Computed values

According to PET-MAD-S 1.6 (machine-learned potential), MnP-type RhGe has a volume of 15.3 Å³ per atom. In experiments on it, the volume is 15.01 Å³/atom (diffraction). At the vdW-DF3-opt1 level, CaLaGaGe [Amm2, No. 38] shows a volume of 25.5 Å³ per atom. According to hybrid DFT (HSE06), La3NbO7 [Cmcm, No. 63] (+2.4% uniaxial strain along [010]) has a volume of 15.1 Å³ per atom. In the lab, unstrained La3NbO7 (Cmcm) shows a volume of 15.01 Å³/atom (diffraction). According to hybrid DFT (HSE06), Sc4Al3N7 [R3m] has a volume of 10.0 Å³ per atom. At the rev-vdW-DF2 level, MnFeSe2 [P-4m2, No. 115] (+3% uniaxial strain along [001]) shows a volume of 18.5 Å³ per atom. At the HSE12 level, Y2CoRu2 [Immm, No. 71] shows a volume of 19.8 Å³ per atom. At the hybrid DFT (HSE06) level, Ca2NiN2 [C2/m, No. 12] (-0.5% uniaxial strain along [010]) shows a volume of 15.2 Å³ per atom. Experimentally, unstrained Ca2NiN2 (I4/mmm) has a volume of 15.56 Å³/atom (297 K, diffraction). At the r²SCAN+D4 level, C4H10N2O2 [Pnma, No. 62] (-0.8% biaxial strain in the (100) plane) shows a volume of 9.3 Å³ per atom. Measurements on unstrained C4H10N2O2 (Pnma) find a volume of 10.03 Å³/atom (293 K, diffraction). According to DFT (PBEsol), Ti2RuNi2Si5 [P4mm, No. 99] has a volume of 12.6 Å³ per atom. At the DFT (r2SCAN) level, rutile-type RuO2 shows a volume of 10.4 Å³ per atom. In the lab, it shows a volume of 10.46 Å³/atom (diffraction). At the DFT (r2SCAN) level, Ni2AgIn4 [R-3m, No. 166] shows a volume of 19.9 Å³ per atom. According to DFT (r2SCAN), Ca2Ni2O5 [P4/mmm] (+3.6% biaxial strain in the (110) plane) has a volume of 11.6 Å³ per atom.